Calculated properties

| formula | symmetry | system | experiment | theory | result |
|---|---|---|---|---|---|
| BeAl | P-6m2 | at 4 GPa | - | LAK | cell volume per atom 12.2 Å3/atom |
| KNa2LiO2 | I4mm | - | - | DFT (r2SCAN) | wavenumber of the lowest-lying optical phonon at the Brillouin zone centre (negative if imaginary) 59.51 cm⁻¹ |
| Mo2S2TeSe | P3m1 | -1% uniaxial strain along [11-20] | - | rev-vdW-DF2 | ⟨ε<sub>⊥</sub>⟩ 0.200 % |
| orthorhombic ordered CdS₀.₁₂₅Se₀.₁₂₅Te₀.₇₅ | Pmm2, no. 25 | - | - | DFT-PBE | orientationally averaged effective hole mass (harmonic average) 0.217 m_e |
| CsPbBrCl<sub>2</sub> | P4/mmm | -2% biaxial strain in the (100) plane | - | DFT (r2SCAN) | lattice parameter c 5.840 angstrom; crystallographic density D<sub>x</sub> 4.412 g cm⁻³; avg. NN distance r<sub>NN</sub> 3.060 angstrom; d<sub>min</sub>(Cl–first shell) 2.776 angstrom; maximum first-shell bond length around chlorine 2.850 angstrom; out-of-plane strain ε<sub>⊥</sub> for the (100) orientation 0.619 % |
| β-tellurium trioxide | - | -1.5% biaxial strain in the (0001) plane | unstrained TeO3 (R-3c): band gap 3.1 eV (reanalysis of a published diffuse reflectance spectrum) | GW (G0W0 from PBE) | theoretical bandgap energy 2.81 eV |
| PdIrCo<sub>4</sub>Pt<sub>2</sub> | P2/m | - | - | WC | net magnetization 1.05 μB/atom |
| γ-aluminum hydride | - | -1% uniaxial strain along [100] | unstrained AlH3 (R-3c): optical gap 3.72 eV (powder, UV-vis diffuse reflectance absorption edge) | HSE06@PBE | theoretical direct gap E<sub>g</sub>,dir 4.497 eV |
| Cd4Te3Se | Pm-3m | - | - | SevenNet-0 (machine-learned potential) | VRH shear modulus G 16.78 GPa; Young's modulus (Voigt–Reuss–Hill average) 45.28 GPa; C11 72.78 GPa; C12 38.75 GPa; C44 16.62 GPa; Poisson's ratio ν<sub>H</sub> in the Hill approximation 0.349 |
| bismuth telluride (Bi<sub>2</sub>Te<sub>3</sub>) | R-3m | - | volume 33.95 Å³/atom (diffraction) | PBE+D3(BJ) | cell volume per atom 33.6 Å3/atom |
| Ga<sub>4</sub>AlPAs<sub>4</sub> | R3m | - | - | optB88-vdW | electron effective mass 0.06 m_e |
| GST124 (GeSb<sub>2</sub>Te<sub>4</sub>) | - | ultrathin sheet, +2% uniaxial strain along a shortest lattice vector | - | PBEsol+SOC | IP 4.98 eV |